| Formula | Space group | Case | Functional | Remark | Result | measured |
|---|---|---|---|---|---|---|
| Mg₃Te₂S | No. 9 | - | r2SCAN | - | d_min(Te–first shell) 2.776 Å; maximum distance from Te to its first-shell neighbors 2.810 Å | - |
| WTe₃Se₈ | No. 166 | P = 3 GPa | r2SCAN+SOC | - | calculated band gap Eg 0.00 eV | - |
| BaYSb | No. 129 | - | WC | - | mean atomic volume 34.9 Å3/atom | - |
| CaGaP | P4/nmm | - | r2SCAN+rVV10 | - | mean atomic volume 23.1 Å3/atom | - |
| TaNbPd₂ | No. 99 | - | vdW-DF3-opt1 | - | calculated band gap Eg 0.00 eV | - |
| caesium lead triiodide | No. 63 | - | SG4 | doubtful: it includes the strain energy of another functional's geometry | heat of formation -1.10 eV per atom | CsPbI3 (Pnma): formation enthalpy -538.9 kJ/mol, or -1.117 eV/atom (solution calorimetry in DMSO) |
| CsLi₂F₃ | No. 139 | - | PBEsol | - | calculated direct band gap 7.372 eV | - |
| TaRh₂ | No. 63 | - | r2SCAN | - | a-axis length 3.802 Å; lattice parameter b 12.03 Å; lattice parameter c 3.932 Å; ρ_calc 14.28 g/cc; average distance from each atom to its closest neighbor 2.669 Å; d_min(Ta–first shell) 2.632 Å | - |
| TiSnTe4 | P3m1 | -0.75% biaxial strain in the (0001) plane | r2SCAN+rVV10 | - | a-axis length 3.943 Å; lattice parameter c 13.53 Å; ρ_calc 6.171 g/cc; average distance from each atom to its closest neighbor 2.853 Å; d_min(Te–first shell) 2.797 Å; maximum distance from Te to its first-shell neighbors 2.910 Å | - |
| SrBiO₃ | No. 146 | - | PBEsol | - | average ε∞ 5.095; zero-frequency electronic refractive index (directional average) 2.257; birefringence (ne − no) -0.003 | - |
| YNi2Al | P4/mmm | on the lattice of ScNi2Al | HSEsol+SOC | - | calculated band gap Eg 0.00 eV | - |
| UCdNAs | No. 166 | - | PBEsol | - | ρ_calc 9.839 g/cc; average distance from each atom to its closest neighbor 2.450 Å; a-axis length 3.862 Å; lattice parameter c 34.45 Å; mean bond length between the U site and its 4 nearest neighbours 2.269 Å | - |
| Zr3Ru2NbN6 | P3m1 | - | vdW-DF3-opt1 | - | average DOS within approximately ±0.4 eV of the Fermi level 0.255 states/eV per atom | - |
| CsLiTe | No. 129 | - | MACE-MPA-0 (machine-learned potential) | without LO-TO splitting | maximum zone-center phonon frequency (no LO-TO splitting) 285 1/cm | - |
| Hf₅ZrC₂ | No. 12 | - | MACE-MPA-0 (machine-learned potential) | - | mean atomic volume 18.1 Å3/atom | - |
| Hf₂Zr₃TaCu₂ | No. 107 | - | PET-OMat-S (machine-learned potential) | - | GH 53.82 GPa; Young's modulus (Voigt–Reuss–Hill average) 139.4 GPa; highest Gamma-point phonon wavenumber of the calculated cell 203.0 1/cm; HfZr₂Cu–HfTa₂Cu mixing energy (P4/mmm endmembers as reference) 9.681 meV/atom; Poisson's ratio (Voigt–Reuss–Hill average) 0.295; aggregate compressional wave velocity VP 4.303 km/s | - |
| Ti₂Au₃ | No. 12 | - | PBEsol | without LO-TO splitting | maximum zone-center phonon frequency (no LO-TO splitting) 229 1/cm | - |
| VIr₂Zn | No. 123 | +2% biaxial strain in (001), no Poisson relaxation | PBEsol | without LO-TO splitting | maximum zone-center phonon frequency (no LO-TO splitting) 281 1/cm | - |
| hexagonal diamond Si | P63/mmc | -1% biaxial strain in the (11-20) plane | spline MEAM (force field) | - | mean atomic volume 19.7 Å3/atom | unstrained Si (Fd-3m): volume 20.02 Å³/atom (diffraction) |
| Zr₆PdSb | No. 200 | - | r2SCAN-L | doubtful: it includes the strain energy of another functional's geometry | heat of formation -0.36 eV per atom | - |
| Sr₂SSe | No. 166 | - | PET-OMAD-S (machine-learned potential) | - | ΔE relative to P4/mmm -8.33 meV/atom | - |
| NbRhSi | F-43m | on the lattice of NbRhGe | PBEsol | - | calculated band gap Eg 0.47 eV | - |
| KCdClBr₂ | No. 11 | - | LDA | - | calculated band gap Eg 2.71 eV | - |
| Hf₄GaPC₂ | No. 187 | - | AM05 | - | mean atomic volume 15.3 Å3/atom | - |